Simulation summary

[r2SCAN+rVV10] PdTl2I4 (P4/mmm, tetragonal): enthalpy of formation = -0.50 eV/atom
[r2SCAN+rVV10] ReK6P4 (P63mc, hexagonal): enthalpy of formation = -0.49 eV/atom
[r2SCAN+U] W2CuLi2O8 (P-1, triclinic): enthalpy of formation = -2.09 eV/atom
[DFT-r2SCAN] La13Zn2 (P-1): enthalpy of formation = -0.08 eV/atom
[r2SCAN+rVV10] RbSb (P21/c, monoclinic): enthalpy of formation = -0.57 eV/atom; vs experimental value: RbSb (P212121): formation enthalpy = -100 kJ/mol (298.15 K, National Bureau of Standards selected value)
[DFT-r2SCAN] HgAu2Ba2H6 (C2/m, monoclinic): enthalpy of formation = -0.36 eV/atom
[DFT-r2SCAN] Al8Cu4Tb (I4/mmm, tetragonal): enthalpy of formation = -0.35 eV/atom
[DFT-r2SCAN] Pd7Mg4Si6 (Im-3m, cubic): enthalpy of formation = -0.60 eV/atom
[DFT-r2SCAN] Sc3Ni7B2 (R-3m): enthalpy of formation = -0.54 eV/atom
[DFT-r2SCAN] SrRhAgGe (P4/nmm): enthalpy of formation = -0.55 eV/atom
[DFT-r2SCAN] GaAu2AgSr (I-4m2, tetragonal): enthalpy of formation = -0.49 eV/atom
[DFT-r2SCAN] ReCuSr2O6 (C2/m, monoclinic): enthalpy of formation = -2.24 eV/atom
[DFT-r2SCAN] Pt9CrTi2 (P4/mmm, tetragonal): enthalpy of formation = -0.74 eV/atom
[DFT-r2SCAN] In4Mg3 (Cmmm, orthorhombic): enthalpy of formation = -0.12 eV/atom
[DFT-r2SCAN] CoCaAs (P4/nmm, tetragonal): enthalpy of formation = -0.70 eV/atom
[DFT-r2SCAN] Na3Tl3RuO8 (C2/m): enthalpy of formation = -1.20 eV/atom
[DFT-r2SCAN] Sr2ZnGa3Al4 (P-4m2): enthalpy of formation = -0.39 eV/atom
[DFT-r2SCAN] Co2Fe (P2/m, monoclinic): enthalpy of formation = -0.09 eV/atom
[r2SCAN+U] NbCoSr3O7 (I41cd, tetragonal): enthalpy of formation = -2.83 eV/atom
[DFT-r2SCAN] Ni16Zr3Tm5As12 (P-62m, hexagonal): enthalpy of formation = -0.88 eV/atom
[DFT-r2SCAN] AgRb2CsF4 (Cmcm, orthorhombic): enthalpy of formation = -2.41 eV/atom
[r2SCAN+rVV10] Cs3ScS3 (C2/m): enthalpy of formation = -1.73 eV/atom
[DFT-r2SCAN] GaCuSrF6 (C2, monoclinic): enthalpy of formation = -2.92 eV/atom
[DFT-r2SCAN] Mo2W2Nb3 (R-3m, rhombohedral): enthalpy of formation = -0.09 eV/atom